Relaxed structures from a DFT study of vanadium (V, which isn't a vacancy) on Ce's site in CeO2 (Fm-3m)

They can include metastable forms and reference structures, such as a clean host or a free molecule. Learned potentials proposed many of the starting structures, and made any amorphous part.

A periodic cell (Ce19O40V, charge +1), relaxed in r2SCAN:
60
Lattice="-2.7188 5.4377 8.1565 8.1565 5.4377 2.7188 -8.1565 5.4377 -2.7188" pbc="T T T"
V -8.155 5.437 -2.717
O -7.123 6.444 -1.694
O -4.208 6.802 -1.347
Ce -2.766 8.118 -0.068
Ce -5.434 5.367 0.011
Ce 0.002 5.438 0.001
Ce -2.703 2.727 0.065
O -1.021 9.871 1.031
O -6.797 6.833 1.239
O 1.317 3.894 1.347
O -4.081 4.053 1.335
O -1.349 6.984 1.317
O 3.988 4.091 1.358
O -1.363 4.237 1.403
O 1.403 6.64 1.364
O -4.094 6.768 1.405
O -3.954 9.481 1.359
O 1.593 9.263 1.563
Ce 2.736 5.393 2.727
Ce -2.726 5.485 2.735
Ce 0.066 8.15 2.705
Ce -5.436 8.158 2.72
Ce -2.728 10.948 2.722
Ce -0.066 2.759 2.766
O -1.372 9.512 3.946
O -1.356 6.786 3.99
O 1.407 4.111 4.095
O 1.338 6.825 4.082
O 4.008 6.758 4.069
O -6.919 9.483 4.08
O -4.123 9.548 4.064
O -4.052 12.263 4.077
O -1.344 4.075 4.21
O -4.076 6.834 4.201
O 1.349 9.557 4.151
O -1.362 12.224 4.168
O 6.596 7.051 4.311
O -9.853 9.87 4.408
Ce 0.011 5.511 5.434
Ce -2.649 8.197 5.39
Ce 2.72 8.158 5.439
Ce -5.452 10.832 5.431
Ce 0.008 10.922 5.423
Ce -2.781 13.589 5.454
O -1.161 7.046 6.57
O 4.09 9.558 6.727
O 1.431 6.758 6.808
O -4.032 9.33 6.808
O -6.705 9.529 6.8
O 1.364 9.491 6.822
O -1.354 9.672 6.755
O -4.118 12.078 6.794
O 1.377 12.205 6.753
O -1.368 12.42 6.841
O -3.749 6.441 7.135
Ce -0.015 8.163 8.093
Ce 2.716 10.805 8.147
Ce 0.048 13.556 8.226
O 3.844 9.261 9.311
O 1.491 12.241 9.504

A periodic cell (Ce19O40V, charge -1, atomic moments summing to 1.9 μB), relaxed in r2SCAN with forces of up to 0.16 eV/Å left:
60
Lattice="-2.7188 5.4377 8.1565 8.1565 5.4377 2.7188 -8.1565 5.4377 -2.7188" pbc="T T T"
O -4.094 4.081 -1.365
O -6.833 6.785 -1.375
O -4.095 6.795 -1.366
Ce -2.715 2.698 0.001
Ce -5.479 5.438 -0.043
Ce -2.714 8.179 0.001
O 1.324 9.529 1.343
O -1.311 9.598 1.284
O -4.09 4.072 1.367
O -1.373 4.06 1.352
O 1.348 4.078 1.354
O 4.076 4.072 1.37
O -6.806 6.791 1.357
O -4.09 6.804 1.368
O -1.373 6.816 1.352
O 1.348 6.797 1.354
O 4.075 6.804 1.37
O -4.072 9.519 1.367
Ce 0.007 2.684 2.683
Ce -2.736 5.438 2.714
Ce 2.7 5.438 2.724
V 7.885 5.44 2.729
Ce -5.449 8.156 2.725
Ce 0.007 8.192 2.683
Ce -2.704 10.876 2.713
O 6.844 6.717 4.003
O -1.38 4.081 4.063
O 1.353 4.069 4.073
O -4.099 6.793 4.112
O -1.38 6.795 4.064
O 1.353 6.806 4.073
O 4.085 6.795 4.086
O -9.54 9.521 4.072
O -6.811 9.523 4.078
O -4.083 9.512 4.08
O -1.361 9.512 4.06
O 1.35 9.523 4.077
O -4.083 12.239 4.08
O -1.362 12.241 4.061
Ce 2.707 8.157 5.444
Ce -5.441 10.876 5.431
Ce -0.004 10.876 5.446
Ce -0.054 5.438 5.457
Ce -2.711 8.117 5.468
Ce -2.711 13.635 5.468
O -1.385 6.791 6.791
O 1.345 6.791 6.798
O -4.094 9.496 6.796
O -1.377 9.515 6.794
O 1.342 9.51 6.799
O 4.058 9.521 6.832
O -1.377 12.235 6.793
O 1.343 12.241 6.799
O -4.094 12.256 6.796
O -4.032 6.718 6.887
Ce -0.053 8.113 8.153
Ce -2.728 10.876 8.152
Ce 2.71 10.876 8.191
Ce -0.053 13.638 8.153
O 4.126 9.598 9.605

A periodic cell (Ce19O40V, atomic moments summing to 0.9 μB), relaxed in r2SCAN with forces of up to 0.26 eV/Å left:
60
Lattice="-2.7188 5.4377 8.1565 8.1565 5.4377 2.7188 -8.1565 5.4377 -2.7188" pbc="T T T"
O -4.077 4.088 -1.351
O -4.077 6.788 -1.352
O -6.778 6.851 -1.31
Ce -2.756 2.751 0.001
Ce -5.498 5.438 -0.038
Ce -2.756 8.126 0.001
O -1.329 9.639 1.238
O -1.378 4.049 1.35
O 1.347 4.1 1.347
O -1.378 6.827 1.35
O 1.346 6.776 1.347
O -4.092 4.076 1.378
O 4.083 4.067 1.363
O -6.815 6.798 1.382
O -4.092 6.8 1.379
O 4.082 6.809 1.362
O -4.069 9.51 1.369
O 1.38 9.462 1.409
Ce 0.046 2.707 2.691
Ce -2.725 5.438 2.726
Ce 2.709 5.438 2.717
V 7.524 5.44 2.728
Ce -5.448 8.158 2.737
Ce 0.046 8.17 2.691
Ce -2.748 10.876 2.745
O -1.368 4.085 4.044
O 6.827 6.674 3.958
O -1.367 6.792 4.045
O -9.473 9.457 4.005
O -1.365 9.506 4.033
O -1.366 12.247 4.033
O 1.365 4.069 4.068
O -4.094 6.798 4.137
O 1.366 6.807 4.067
O 4.088 6.804 4.088
O -6.778 9.521 4.087
O -4.066 9.519 4.08
O 1.342 9.517 4.102
O -4.067 12.232 4.079
Ce -2.668 8.131 5.45
Ce -5.436 10.876 5.437
Ce -0.01 10.876 5.435
Ce -2.667 13.621 5.449
Ce -0.039 5.438 5.469
Ce 2.709 8.156 5.456
O -1.32 6.853 6.726
O 1.377 6.793 6.806
O -4.091 9.478 6.792
O -1.382 9.534 6.781
O 1.342 9.519 6.803
O -1.382 12.216 6.781
O 1.343 12.232 6.803
O -4.09 12.274 6.792
O -4.043 6.674 6.93
O 4.062 9.515 6.857
Ce -2.735 10.875 8.147
Ce 2.673 10.876 8.145
Ce -0.055 13.646 8.15
Ce -0.056 8.105 8.15
O 4.116 9.642 9.648

A periodic cell (Ce19O40V, charge +2, atomic moments summing to 0.9 μB), relaxed in r2SCAN with forces of up to 0.18 eV/Å left:
60
Lattice="-2.7188 5.4377 8.1565 8.1565 5.4377 2.7188 -8.1565 5.4377 -2.7188" pbc="T T T"
O -7.111 6.441 -1.723
O -4.203 6.82 -1.339
Ce -5.432 5.362 0.018
Ce -2.747 8.121 -0.044
V -0.009 10.851 0.02
Ce -2.709 2.735 0.065
O -1.026 9.846 1.043
O -6.807 6.821 1.23
O 1.329 3.902 1.347
O -4.08 4.061 1.343
O -1.343 6.96 1.348
O 3.999 4.095 1.368
O -1.36 4.223 1.405
O 1.408 6.644 1.359
O -4.088 6.767 1.411
O -3.961 9.487 1.361
O 1.587 9.268 1.564
Ce 2.746 5.412 2.729
Ce -2.717 5.488 2.747
Ce -5.442 8.147 2.709
Ce 0.068 8.146 2.719
Ce -2.74 10.954 2.72
Ce -0.069 2.743 2.755
O -1.394 9.525 3.943
O 1.404 4.1 4.088
O -1.336 6.81 4.064
O 1.349 6.803 4.078
O 4.016 6.776 4.077
O -6.921 9.485 4.069
O -4.144 9.554 4.066
O -4.09 12.263 4.089
O -1.335 4.074 4.205
O -4.074 6.846 4.194
O 1.341 9.546 4.159
O -1.379 12.232 4.162
O 6.614 7.027 4.282
O -9.847 9.875 4.412
Ce 0.036 5.456 5.409
Ce -2.702 8.238 5.358
Ce 2.707 8.164 5.444
Ce -5.478 10.853 5.432
Ce 0.003 10.914 5.421
Ce -2.795 13.585 5.458
O -1.266 6.955 6.658
O -1.343 9.606 6.739
O 4.094 9.56 6.728
O 1.373 12.206 6.749
O 1.346 6.783 6.79
O -4.041 9.352 6.795
O -6.71 9.54 6.799
O 1.367 9.5 6.845
O -4.124 12.082 6.809
O -1.371 12.395 6.837
O -3.704 6.447 7.124
Ce 0.012 8.196 8.143
Ce 2.726 10.808 8.144
Ce -2.711 10.874 8.155
Ce 0.048 13.552 8.231
O 3.856 9.274 9.324
O 1.505 12.244 9.502

A periodic cell (Ce19O40V, charge +2, atomic moments summing to 0.9 μB), relaxed in r2SCAN with forces of up to 0.18 eV/Å left:
60
Lattice="-2.7188 5.4377 8.1565 8.1565 5.4377 2.7188 -8.1565 5.4377 -2.7188" pbc="T T T"
O -4.128 4.076 -1.345
O -6.583 7.009 -1.154
Ce -5.42 5.508 -0.004
Ce -2.689 8.164 0.006
Ce -2.727 2.782 0.072
O -1.187 9.651 1.141
O 1.274 9.667 1.127
O -1.345 4.181 1.348
O 1.393 4.191 1.311
O -4.067 6.819 1.333
O -4.002 9.525 1.336
O -4.083 4.109 1.409
O -6.814 6.762 1.427
O -1.359 6.873 1.43
O 1.389 6.894 1.358
Ce -2.696 10.929 2.632
Ce 0.006 2.705 2.681
Ce -2.716 5.443 2.743
Ce 2.745 5.463 2.704
Ce -5.427 8.148 2.693
Ce 0 8.168 2.712
O -4.078 6.794 4.046
O -6.817 9.488 4.048
O -1.388 9.501 3.965
O 1.355 9.485 3.989
O -4.152 12.225 4.047
O -1.347 4.05 4.078
O 1.393 4.075 4.054
O 1.335 6.764 4.062
O 4.019 6.825 4.051
O -9.562 9.393 4.099
O -4.097 9.522 4.065
O -1.38 12.192 4.093
O 6.673 6.974 4.177
O -1.355 6.79 4.264
Ce 0.052 5.359 5.357
Ce 2.679 8.149 5.416
Ce -2.794 8.229 5.373
Ce -0.002 10.841 5.415
Ce -5.471 10.865 5.434
Ce -2.725 13.504 5.362
O -4.193 6.883 6.73
O -1.366 9.321 6.744
O 1.13 6.768 6.785
O 1.362 9.502 6.771
O 4.071 9.49 6.821
O -4.103 9.563 6.775
O -1.327 12.129 6.787
O -6.701 12.237 6.78
O 1.385 12.203 6.808
O -4.042 12.27 6.794
O -2.199 6.345 7.412
V -2.584 15.655 7.959
Ce -2.713 10.885 8.142
Ce 2.714 10.851 8.094
Ce 0.018 8.182 8.246
Ce 0.076 13.532 8.152
O 1.43 9.503 9.488
O 4.263 9.568 9.548
O 1.404 12.224 9.491

A periodic cell (Ce19O40V, charge +2, atomic moments summing to 0.8 μB), relaxed in r2SCAN with forces of up to 0.25 eV/Å left:
60
Lattice="-2.7188 5.4377 8.1565 8.1565 5.4377 2.7188 -8.1565 5.4377 -2.7188" pbc="T T T"
O -7.036 6.428 -1.566
O -4.065 4.063 -1.335
O -4.179 6.791 -1.335
Ce -2.75 8.145 -0.075
Ce -0.005 5.445 0.017
Ce -2.704 2.73 0.072
Ce -5.361 5.428 0.093
V 0.48 10.399 0.464
O -1.014 9.791 1.116
O 3.996 4.07 1.348
O -6.788 6.817 1.273
O 1.312 3.902 1.354
O -4.072 4.08 1.37
O -1.359 4.217 1.432
O 1.399 6.692 1.392
O -4.077 6.784 1.378
O -1.355 6.954 1.364
O -3.944 9.504 1.358
O 1.472 9.365 1.463
Ce 2.73 5.386 2.731
Ce -5.426 8.165 2.717
Ce -2.742 10.956 2.737
Ce -0.079 2.756 2.776
Ce -2.728 5.472 2.751
Ce -0.004 8.069 2.799
O -1.358 6.77 4.049
O -1.379 9.491 3.976
O 1.397 4.1 4.098
O -4.086 6.825 4.099
O 1.315 6.798 4.114
O 3.997 6.777 4.079
O -6.894 9.458 4.092
O -4.133 9.55 4.081
O 1.36 9.519 4.096
O -4.091 12.25 4.092
O -1.375 12.216 4.147
O -1.358 4.062 4.236
O 6.619 7.018 4.261
O -9.743 9.749 4.414
Ce 2.708 8.147 5.449
Ce -2.715 8.184 5.433
Ce -0.006 10.884 5.415
Ce -0.009 5.477 5.469
Ce -5.465 10.837 5.46
Ce -2.803 13.58 5.456
O -1.299 6.975 6.661
O 4.081 9.527 6.747
O -4.052 6.77 6.815
O 1.363 6.751 6.82
O -4.078 9.472 6.831
O 1.344 9.473 6.79
O -1.367 9.636 6.767
O -4.113 12.157 6.814
O 1.368 12.188 6.754
O -1.357 12.359 6.827
Ce -0.032 8.164 8.096
Ce 2.726 10.796 8.141
Ce 0.104 13.467 8.164
O 3.9 9.357 9.359
O 1.441 12.22 9.494

A periodic cell (Ce19O40V, charge -1, atomic moments summing to 1.9 μB), relaxed in r2SCAN with forces of up to 0.18 eV/Å left:
60
Lattice="-2.7188 5.4377 8.1565 8.1565 5.4377 2.7188 -8.1565 5.4377 -2.7188" pbc="T T T"
O -6.939 6.648 -1.387
O -4.036 4.073 -1.343
O -4.143 6.776 -1.33
V -0.273 0.24 0.009
Ce -2.745 2.719 0.033
Ce -5.48 5.397 -0.006
Ce -0.004 5.403 0.025
Ce -2.675 8.197 0.036
O -1.271 9.628 1.339
O 1.374 3.98 1.392
O -4.098 4.063 1.397
O -1.366 4.087 1.38
O 4.122 4.053 1.402
O 1.341 6.683 1.372
O -6.787 6.778 1.362
O -4.063 6.786 1.404
O -1.362 6.834 1.392
O 4.063 6.777 1.388
O -4.053 9.497 1.391
O 1.473 9.349 1.46
Ce 0.009 2.661 2.724
Ce -2.728 5.432 2.75
Ce -5.429 8.127 2.749
Ce 0.026 8.161 2.719
Ce -2.696 10.843 2.729
Ce 2.72 5.416 2.753
O 6.794 6.793 4.03
O -9.402 9.342 4.02
O -1.384 4.063 4.074
O 1.362 4.054 4.108
O -4.083 6.759 4.141
O -1.355 6.773 4.128
O 1.372 6.777 4.093
O 4.079 6.78 4.12
O -6.745 9.494 4.107
O -4.062 9.477 4.102
O -1.357 9.494 4.087
O 1.344 9.5 4.14
O -4.101 12.197 4.112
O -1.36 12.218 4.073
Ce -0.044 5.377 5.488
Ce -2.712 8.103 5.479
Ce 2.702 8.126 5.479
Ce 0.004 10.825 5.464
Ce -5.441 10.853 5.457
Ce -2.706 13.603 5.49
O 1.287 6.762 6.819
O -1.352 9.407 6.822
O -4.063 9.531 6.816
O 1.347 9.473 6.843
O -1.386 12.116 6.815
O 1.354 12.194 6.811
O -4.106 12.286 6.832
O -1.532 6.624 6.89
O -4.106 6.803 6.893
O 4.062 9.479 6.851
Ce -0.057 8.055 8.19
Ce 2.73 10.828 8.213
Ce -0.008 13.563 8.178
O 4.195 9.658 9.609

A periodic cell (Ce19O40V, charge +2, atomic moments summing to 0.9 μB), relaxed in r2SCAN with forces of up to 0.25 eV/Å left:
60
Lattice="-2.7188 5.4377 8.1565 8.1565 5.4377 2.7188 -8.1565 5.4377 -2.7188" pbc="T T T"
O -7.257 6.312 -1.808
O -4.27 6.81 -1.332
Ce -2.782 2.789 -0.008
Ce -5.475 5.351 -0.006
Ce -2.75 8.116 0.014
O -6.813 6.819 1.2
O -1.37 6.898 1.323
O -1.252 9.797 1.289
O 1.4 3.863 1.365
O -4.103 4.075 1.362
O -1.365 4.118 1.369
O 1.359 6.607 1.352
O -4.085 6.774 1.391
O -4.055 9.479 1.365
O 1.529 9.234 1.531
Ce 2.739 5.406 2.72
Ce -2.729 5.463 2.732
Ce 0.051 8.128 2.72
Ce -5.465 8.159 2.712
Ce -0.043 2.769 2.755
Ce -2.801 10.878 2.787
V 7.589 5.702 2.992
O -1.379 6.786 3.986
O -1.39 9.506 4.043
O -1.365 4.076 4.076
O 1.355 4.091 4.066
O 1.354 6.811 4.069
O 4.029 6.781 4.072
O 6.654 6.825 4.091
O -9.53 9.527 4.076
O -6.865 9.492 4.073
O -4.124 9.525 4.075
O 1.335 9.538 4.136
O -4.07 12.231 4.082
O -1.37 12.251 4.074
O -4.093 6.813 4.176
Ce -0.011 5.491 5.421
Ce -2.666 8.184 5.432
Ce 2.712 8.15 5.448
Ce -5.47 10.867 5.439
Ce -0.021 10.888 5.414
Ce -2.719 13.602 5.446
O -1.18 6.991 6.564
O 1.364 12.207 6.742
O 1.423 6.788 6.811
O -6.76 9.542 6.801
O -4.084 9.493 6.791
O 1.345 9.521 6.815
O -1.373 9.601 6.791
O -4.18 12.284 6.782
O -1.398 12.271 6.797
O 4.053 9.523 6.856
O -3.947 6.725 7.073
Ce 0.007 8.154 8.053
Ce -2.74 10.87 8.138
Ce 2.734 10.883 8.134
Ce -0.016 13.559 8.19
O 1.525 9.517 9.509
O 1.414 12.245 9.487
O 4.482 9.696 9.713

A periodic cell (Ce38O78V, charge +1), relaxed in r2SCAN:
117
Lattice="-8.1565 5.4377 8.1565 -8.1565 -8.1565 5.4377 8.1565 5.4377 8.1565" pbc="T T T"
O -1.019 -1.019 1.025
Ce -2.734 0.075 2.738
O 1.347 1.357 3.938
O -4.065 -4.058 4.048
O -1.362 -1.354 3.962
O -4.084 -1.323 4.086
O -4.091 1.391 4.098
O -1.37 1.369 4.176
Ce -5.422 -5.417 5.364
Ce -2.713 -2.707 5.421
Ce -5.444 0.017 5.448
Ce -0.008 0.002 5.432
Ce 2.69 2.706 5.4
Ce -2.752 2.736 5.469
O -7.139 -7.129 6.458
O 1.355 1.361 6.738
O -6.794 -4.191 6.791
O -4.074 -4.068 6.762
O -6.794 -1.357 6.797
O -4.077 -1.358 6.797
O -1.364 -1.357 6.797
O -4.074 1.352 6.832
O -1.365 1.361 6.837
O -6.795 1.476 6.8
O -4.225 4.08 6.807
O -1.434 4.081 6.799
O 1.295 4.079 6.792
O 3.97 4.079 6.785
O -7.139 4.414 7.136
Ce -5.445 -2.732 8.145
Ce -0.004 2.722 8.149
Ce -8.229 -5.418 8.17
Ce -8.15 0.007 8.158
Ce -2.713 -0.009 8.172
Ce -5.422 2.7 8.228
O -9.531 -4.059 9.515
O -6.816 -4.086 9.514
O -4.093 -4.107 9.496
O -6.793 -1.4 9.515
O -4.084 -1.392 9.507
O -9.513 -1.3 9.516
O -6.786 1.262 9.524
O -4.065 1.341 9.546
O -1.34 1.361 9.525
O 1.375 1.361 9.497
O -9.502 1.5 9.511
O -3.971 4.068 9.516
O -1.295 4.076 9.515
O 1.433 4.081 9.513
O 4.225 4.092 9.513
O -1.363 -1.362 9.629
O -6.571 3.855 9.729
Ce -2.735 -2.79 10.854
Ce -8.152 -2.712 10.875
Ce -10.846 0.038 10.86
Ce -5.407 -0.031 10.89
Ce 0.072 0.016 10.858
Ce -8.084 2.705 10.891
Ce -2.69 2.683 10.89
Ce 2.75 2.752 10.861
Ce -5.422 5.367 10.886
Ce 0.005 5.432 10.873
O -9.451 -1.355 12.233
O -6.724 -1.361 12.237
O -3.931 -1.37 12.235
O -12.127 -1.347 12.233
O -1.347 1.222 12.238
O -9.497 1.362 12.225
O 1.37 1.459 12.226
O -4.08 4.05 12.23
O -1.356 4.021 12.234
O 1.364 4.121 12.235
O -4.087 6.764 12.221
O -1.374 6.781 12.232
O 1.34 6.808 12.236
O -4.072 1.347 12.269
O -6.782 1.36 12.252
O -6.804 4.084 12.312
O -1.02 -1.697 12.569
Ce -10.881 -2.718 13.593
Ce -5.433 -2.718 13.594
V -0.001 -2.717 13.594
Ce -8.162 -0.001 13.6
Ce -5.436 2.712 13.616
Ce 0.006 2.715 13.592
Ce -2.719 5.417 13.586
Ce -0.074 8.141 13.579
Ce -2.736 0.015 13.666
O -1.586 9.303 14.729
O -12.381 -1.359 14.94
O -9.521 1.361 14.912
O -1.353 1.438 14.949
O -4.077 6.802 14.922
O -9.59 -1.361 14.951
O -6.862 -1.358 14.956
O -4.187 -1.358 14.965
O -6.802 1.361 15.012
O -4.077 1.357 14.983
O -6.802 4.08 14.953
O -4.079 4.08 14.953
O -1.351 4.08 14.952
O -1.353 6.721 14.957
O -1.586 -1.144 15.177
Ce -2.735 8.144 16.24
Ce -10.909 -0.013 16.28
Ce -5.467 0.015 16.349
Ce -8.164 2.721 16.317
Ce -2.72 2.743 16.319
Ce -5.436 5.448 16.29
O -9.528 1.354 17.573
O -6.805 4.076 17.594
O -4.07 6.813 17.639
O -4.087 1.396 17.686
O -4.081 4.11 17.674
O -6.81 1.365 17.809
Ce -5.422 2.794 19.019
O -6.571 4.305 20.176

A periodic cell (Ce38O78V, charge -1, atomic moments summing to 1.9 μB), relaxed in r2SCAN:
117
Lattice="-8.1565 5.4377 8.1565 -8.1565 -8.1565 5.4377 8.1565 5.4377 8.1565" pbc="T T T"
O -1.309 -1.28 1.288
Ce -2.693 -0.001 2.696
O -4.081 -4.083 4.076
O -4.077 -1.365 4.08
O -1.361 -1.363 4.054
O -4.073 1.36 4.073
O -1.36 1.36 4.051
O 1.355 1.353 4.078
Ce -5.481 -5.484 5.44
Ce -2.725 -2.728 5.435
Ce -5.431 0.007 5.438
Ce -0.002 -0.002 5.433
Ce -2.724 2.721 5.434
Ce 2.725 2.715 5.433
O -6.825 -6.808 6.787
O -6.802 -4.08 6.798
O -4.08 -4.082 6.805
O -6.798 -1.36 6.798
O -4.078 -1.36 6.799
O -1.359 -1.36 6.8
O -6.803 1.357 6.799
O -4.08 1.364 6.792
O -1.358 1.358 6.789
O 1.358 1.357 6.799
O -6.807 4.08 6.795
O -4.077 4.085 6.8
O -1.355 4.077 6.8
O 1.371 4.077 6.8
O 4.101 4.078 6.799
Ce -8.138 -5.476 8.121
Ce -5.43 -2.725 8.159
Ce -8.157 0.006 8.155
Ce -2.725 0.009 8.162
Ce 0.002 2.712 8.165
Ce -5.48 2.765 8.152
Ce -2.723 5.438 8.159
Ce 2.726 5.437 8.157
V 7.904 5.439 8.174
O -9.517 -4.074 9.518
O -6.789 -4.085 9.515
O -4.071 -4.078 9.522
O -6.797 -1.361 9.514
O -4.074 -1.354 9.519
O -1.359 -1.356 9.546
O -9.514 -1.349 9.516
O -9.515 1.39 9.517
O -6.802 1.359 9.511
O -4.081 1.363 9.519
O -1.361 1.361 9.514
O 1.368 1.357 9.524
O -6.824 4.086 9.502
O -4.086 4.08 9.511
O -1.356 4.08 9.519
O 1.368 4.081 9.518
O 4.096 4.078 9.517
Ce -8.139 2.756 10.837
Ce -5.482 5.434 10.827
Ce -8.153 -2.727 10.869
Ce -2.685 -2.717 10.905
Ce -10.881 0.006 10.879
Ce -5.432 0.005 10.871
Ce 0.021 -0.037 10.916
Ce -2.725 2.714 10.873
Ce 2.724 2.713 10.881
Ce 0.001 5.446 10.883
O -12.235 -1.362 12.242
O -9.511 -1.361 12.233
O -6.786 -1.362 12.235
O -4.056 -1.36 12.235
O -1.359 1.33 12.234
O -9.518 1.358 12.24
O -6.789 1.362 12.227
O -4.073 1.354 12.235
O 1.354 1.363 12.243
O -6.803 4.08 12.232
O -4.081 4.072 12.23
O -1.359 4.068 12.237
O 1.358 4.082 12.238
O -4.082 6.799 12.232
O -1.361 6.793 12.234
O 1.366 6.805 12.239
O -1.301 -1.437 12.32
Ce -8.154 0.007 13.586
Ce -2.69 -0.026 13.596
Ce -5.43 2.717 13.587
Ce 0 2.713 13.598
Ce -2.725 5.442 13.585
Ce 0.02 8.197 13.633
O -1.308 -1.437 14.882
O -4.076 6.798 14.948
O -12.242 -1.365 14.952
O -9.513 -1.356 14.953
O -6.788 -1.359 14.952
O -4.061 -1.358 14.954
O -1.361 1.332 14.958
O -9.514 1.36 14.965
O -6.798 1.362 14.95
O -4.075 1.359 14.959
O -6.798 4.079 14.951
O -4.078 4.079 14.954
O -1.358 4.078 14.954
O -1.361 6.825 14.951
O -1.299 9.595 15.038
Ce -10.882 -0.004 16.319
Ce -5.433 0.006 16.319
Ce -8.155 2.721 16.32
Ce -2.725 2.715 16.322
Ce -5.43 5.439 16.32
Ce -2.689 8.183 16.312
O -9.515 1.358 17.705
O -6.801 1.366 17.668
O -4.081 1.357 17.677
O -6.802 4.078 17.67
O -4.079 4.085 17.676
O -4.072 6.803 17.673
Ce -5.478 2.722 19.077
O -6.808 4.077 20.392

A periodic cell (Ce38O78V, atomic moments summing to 0.9 μB), relaxed in r2SCAN with forces of up to 0.17 eV/Å left:
117
Lattice="-8.1565 5.4377 8.1565 -8.1565 -8.1565 5.4377 8.1565 5.4377 8.1565" pbc="T T T"
O -1.304 -1.228 1.236
Ce -2.739 0.002 2.737
O -1.372 -1.358 4.025
O -1.367 1.364 4.016
O -4.075 -4.075 4.069
O -4.077 -1.356 4.082
O -4.075 1.353 4.074
O 1.352 1.357 4.1
Ce -5.467 -5.479 5.437
Ce -2.719 -2.733 5.434
Ce -5.438 0.001 5.445
Ce 0 0 5.43
Ce -2.715 2.732 5.428
Ce 2.724 2.709 5.435
O -6.75 4.022 6.732
O -6.765 -6.748 6.843
O -6.808 -4.058 6.793
O -4.075 -4.083 6.801
O -6.801 -1.36 6.795
O -4.075 -1.36 6.795
O -1.36 -1.359 6.796
O -6.81 1.336 6.796
O -4.076 1.364 6.789
O -1.359 1.359 6.77
O 1.357 1.357 6.803
O -4.049 4.088 6.795
O -1.336 4.074 6.792
O 1.385 4.081 6.796
O 4.114 4.07 6.792
Ce -8.105 -5.456 8.134
Ce -5.437 -2.72 8.144
Ce -5.467 2.76 8.149
Ce -8.158 0.005 8.153
Ce -2.719 0.013 8.156
Ce 0.007 2.714 8.156
V 7.585 5.438 8.163
O -9.503 -4.062 9.512
O -6.784 -4.094 9.507
O -4.073 -4.072 9.516
O -6.798 -1.368 9.511
O -4.075 -1.363 9.51
O -9.516 -1.335 9.514
O -6.806 1.333 9.511
O -9.523 1.423 9.517
O -4.074 1.356 9.519
O -1.348 1.36 9.498
O 1.372 1.353 9.528
O -4.056 4.08 9.503
O -1.339 4.076 9.517
O 1.382 4.081 9.509
O 4.11 4.075 9.522
O -1.37 -1.361 9.567
O -6.766 4.027 9.556
Ce -5.469 5.434 10.828
Ce -8.148 -2.721 10.868
Ce -2.735 -2.72 10.855
Ce -10.872 0.008 10.885
Ce -5.432 0 10.863
Ce 0.052 -0.02 10.89
Ce -8.106 2.739 10.853
Ce -2.716 2.711 10.86
Ce 2.723 2.719 10.882
Ce 0.007 5.44 10.877
O -12.207 -1.36 12.241
O -9.493 -1.356 12.227
O -6.773 -1.361 12.236
O -4.042 -1.356 12.223
O -1.367 1.296 12.227
O -9.505 1.36 12.248
O -6.785 1.366 12.215
O -4.074 1.357 12.239
O 1.35 1.388 12.235
O -4.076 4.073 12.226
O -1.36 4.054 12.232
O 1.357 4.087 12.234
O -4.076 6.803 12.235
O -1.348 6.781 12.231
O 1.371 6.813 12.239
O -6.809 4.08 12.25
O -1.296 -1.49 12.365
Ce -10.859 -2.719 13.59
Ce -5.422 -2.719 13.591
Ce -8.149 0.005 13.589
Ce -2.737 0.019 13.59
Ce -5.437 2.729 13.589
Ce -0.001 2.714 13.593
Ce -2.72 5.439 13.578
Ce 0.053 8.174 13.611
O -1.302 -1.486 14.826
O -12.212 -1.369 14.949
O -6.774 -1.363 14.948
O -1.371 1.307 14.95
O -6.798 1.362 14.94
O -4.076 1.364 14.946
O -6.8 4.078 14.947
O -9.496 -1.355 14.953
O -4.047 -1.35 14.955
O -9.515 1.359 14.975
O -4.076 4.079 14.951
O -1.36 4.079 14.95
O -4.076 6.793 14.954
O -1.372 6.85 14.952
O -1.293 9.644 15.087
Ce -10.873 -0.012 16.318
Ce -5.434 0.01 16.31
Ce -8.156 2.719 16.314
Ce -2.719 2.717 16.323
Ce -5.437 5.428 16.31
Ce -2.737 8.137 16.313
O -6.806 1.362 17.639
O -6.809 4.077 17.645
O -9.523 1.355 17.735
O -4.075 1.354 17.667
O -4.075 4.084 17.673
O -4.075 6.8 17.663
Ce -5.465 2.722 19.069
O -6.753 4.136 20.331
